First-principles data

## MoW3S8 (R3m), -2.25% isotropic strain within the (0001) plane
GLLB-SC results
theoretical VBM–CBM gap: 1.4 eV
experiment: Mo0.25W0.75S2 (R3m): optical gap 1.9 eV (nanostructure, 1 layer, 295 K, reflectance contrast)

## In6Ga6TeS2Se9 (P31m), (0001) biaxial strain, ε_∥ = +3.6%, ε_⊥ = 0
PBE+D3(BJ) results
remark: doubtful: the gap is so narrow that the bands may be crossed or inverted
theoretical VBM–CBM gap: 0.1 eV

## KLi2BN2 (I4/mmm), +1% isotropic strain within the (110) plane
WC results
theoretical VBM–CBM gap: 3.4 eV

## Sc2InN3 (I4/mmm), -2.25% uniaxial strain along [001]
PBE results
theoretical VBM–CBM gap: 0.6 eV

## Al3V3N8 (Pm), +1.5% isotropic strain within the (100) plane
PBE results
theoretical VBM–CBM gap: 0.4 eV

## ZnIn (Pmma), keeping the MgZn lattice
vdW-DF-cx results
theoretical VBM–CBM gap: 0.0 eV

## Ga3AlP4 (Amm2), at p = 1.5 GPa
PBE results
theoretical VBM–CBM gap: 1.5 eV

## Hf4CoIr3Sb4 (P-43m), +1.5% axial strain in the [111] direction
PBEsol results
theoretical VBM–CBM gap: 1.1 eV

## InGaAl2Se6 (R3)
mBJ results
theoretical VBM–CBM gap: 0.8 eV

## Hf2SnGeO8 (Cmm2)
HSE06 results
theoretical VBM–CBM gap: 4.3 eV

## manganese metal (Fm-3m), at p = 8 GPa
PBE results
remark: doubtful
theoretical VBM–CBM gap: 0.0 eV
experiment: Mn (P4132) at ambient pressure: band gap 0 eV (a metal, no gap)

## PbGa2O4 (Cc)
PBE0@PBE results
theoretical VBM–CBM gap: 5.5 eV

## Sn2GeSi3N8 (Pm), +1% biaxial strain in the (001) plane, other dimensions held
PBE results
theoretical VBM–CBM gap: 1.9 eV

## Al2PSb (R3m)
HSE03 results
theoretical VBM–CBM gap: 1.0 eV

## rutile germanium oxide (P42/mnm)
r²SCAN+D3(BJ)-ATM results
theoretical VBM–CBM gap: 2.6 eV
experiment: band gap 4.68 eV (rutile)

## Cd5S4Se (R3m), at p = 4 GPa
vdW-DF-C09 results
theoretical VBM–CBM gap: 0.9 eV

## LiAgCO3 (Pm)
HSE06@PBE results
theoretical VBM–CBM gap: 3.0 eV

## bismuth trisulfide, 2D slab, keeping the Bi2Se3 lattice
r2SCAN results
theoretical VBM–CBM gap: 1.1 eV

## CuO (Fm-3m), at 12 GPa
WC results
theoretical VBM–CBM gap: 0.0 eV

## 4H-SiC (P63mc), -1.5% biaxial strain in the (0001) plane
PBE results
theoretical VBM–CBM gap: 2.1 eV
experiment: unstrained SiC (4H, P63mc): band gap 3.26 eV (300 K)

## YZnGaO4 (R3m), -1.6% biaxial strain in the (10-10) plane
PBE results
theoretical VBM–CBM gap: 2.2 eV

## BiInSb2Te6 (R3m)
r²SCAN+rVV10 results
remark: doubtful: the gap is so narrow that the bands may be crossed or inverted
theoretical VBM–CBM gap: 0.1 eV

## ScTiIr4 (F-43m)
revPBE results
theoretical VBM–CBM gap: 0.0 eV

## AgSbBr4 (P3m1)
r²SCAN+rVV10 results
theoretical VBM–CBM gap: 1.2 eV